First-principles data

| compound | space group | experimental value | functional | result |
|---|---|---|---|---|
| EuCo$_2$Al$_9$ | P6/mmm, hexagonal | volume = 17.40 Å³/atom (293 K, diffraction) | r2SCAN | atomic volume 17.1 Å^3/atom |
| SmBi4 | P4/nbm | - | r2SCAN+rVV10 | crystallographic density D$_x$ 9.99 g/cm^3; energy relative to competing phases 300 meV per atom; DOS at the Fermi level 0.76 per eV per atom |